Computed values

We ran r2SCAN+rVV10 on Mo2Sn3S6Se4 (space group P3m1, trigonal) (keeping the V2Sn3S6Se4 lattice) and found that its mean NN distance is 2.552 Å and its average distance from the Mo site to its 6 nearest neighbors is 2.536 Å. We ran r2SCAN on BaSiP2O8 (space group C2/m, monoclinic) and found that its electron effective mass is 0.53 m₀. We ran r2SCAN on Ca2CrO4 (space group I4/mmm, tetragonal) (without spin polarization) (remark: doubtful: it includes the strain energy of another functional's geometry) and found that its energy difference ΔE relative to the ferromagnetically initialised solution is 780.8 meV per Cr atom. When V4ZnAlC2 (space group P-6m2, hexagonal) is calculated with HISS, the density of states N(E) averaged over approximately EF ± 0.2 eV is 0.471 states/eV per atom. When MgZnAsH (space group R-3m) is calculated with r2SCAN, the calculated bandgap energy is 1.15 eV. We ran r2SCAN on CoAgAl (space group P3m1, trigonal) (remark: without LO-TO splitting) and found that its highest-frequency Γ mode without LO–TO splitting is 334 1/cm. When Au6ZnGa (space group Pmmm) is calculated with r2SCAN, the 589 nm refractive index is 1.084, the 193 nm refractive index is 1.524 and the extinction coefficient at 193 nm is 1.623. We ran SCAN on B1 strontium sulphide and found that its directionally averaged hole effective mass (harmonic mean) is 0.570 m₀. When Hf4C2AsSe (space group P-6m2, hexagonal) (under biaxial strain of -0.75% in the (0001) plane) is calculated with r2SCAN, the lattice strain perpendicular to the (0001) planes is 0.494 %. We ran r2SCAN on MgMoF6 (space group P-31c) (+1.6% biaxial strain in the (0001) plane) and found that its V/N is 13.0 Å³/atom. When SrRuFeO6 (space group P-31c, trigonal) (under biaxial strain of -1.5% in the (0001) plane) is calculated with PBEsol (remark: doubtful), the V/N is 12.6 Å³/atom. When iron distannide (space group Fddd, orthorhombic) (ferromagnetically ordered) is calculated with AM05, the density of states N(E) averaged over approximately EF ± 0.4 eV is 0.768 states/eV per atom, the spin polarization near EF is -29.41 % and the highest spin magnetic moment among all atomic sites is 1.684 μ_B. In experiments on FeSn2 (I4/mcm), the ordered moment is 1.7 μB (for Fe, 5 K, magnetic structure in MAGNDATA). When tantala (space group Pmmn, orthorhombic) (ε_[100] = +1%, uniaxial) is calculated with LC-ωPBE, the calculated bandgap energy is 8.93 eV. Experimentally, unstrained Ta2O5 (phase not stated) has a band gap of 4.0 eV. When MnCo2Pb (space group Fm-3m, cubic) (ε_[001] = -1.5%, uniaxial) is calculated with LDA, the total magnetic moment per atom is 1.26 μ_B/atom. When Hf5ZrMnMg5 (space group Imm2, orthorhombic) is calculated with GAM (remark: doubtful: it includes the strain energy of another functional's geometry), the formation energy from the elements is 0.18 eV/atom. When GaAlSe3 (space group Cmc2_1, orthorhombic) (under biaxial strain of +2.4% in the (010) plane) is calculated with r2SCAN+D3(BJ), the calculated minimum direct band gap is 1.946 eV. When Al4ZrGeO10 (space group Amm2, orthorhombic) is calculated with rigid-ion Morse (force field), the min. optical phonon freq. at Γ (imag. as negative) is 104.8 1/cm. When Na3BrI2 (space group Imm2, orthorhombic) is calculated with PBEsol (remark: without LO-TO splitting), the highest-frequency Γ mode without LO–TO splitting is 169 1/cm. We ran MACE-MPA-0 (machine-learned potential) on SrY2S3 (space group P-3m1, trigonal) (P3m1 chemical order, 17% hetero-pairs) and found that its formation energy from the elements is -2.03 eV/atom. When C4H9P7 (space group P2_1/m, monoclinic) is calculated with rVV10, the V/N is 14.2 Å³/atom. We ran rev-vdW-DF2 on cyclododecasulfur (sulphur) (remark: doubtful) and found that its directionally averaged hole effective mass (harmonic mean) is 1.636 m₀. We ran PBEsol on Nb2CoAl4 (space group Cm, monoclinic) (ferromagnetically ordered) and found that its density of states N(E) averaged over approximately EF ± 0.4 eV is 0.601 states/eV per atom, its spin polarization near EF is -4.01 % and its highest spin magnetic moment among all atomic sites is 0.413 μ_B. When Ir7Ag (space group Fm-3m, cubic) is calculated with PBEsol, the formation energy from the elements is 0.24 eV/atom. We ran r2SCAN on CaCu4In2Sn (space group R-3m, rhombohedral) (remark: without LO-TO splitting) and found that its highest-frequency Γ mode without LO–TO splitting is 213 1/cm.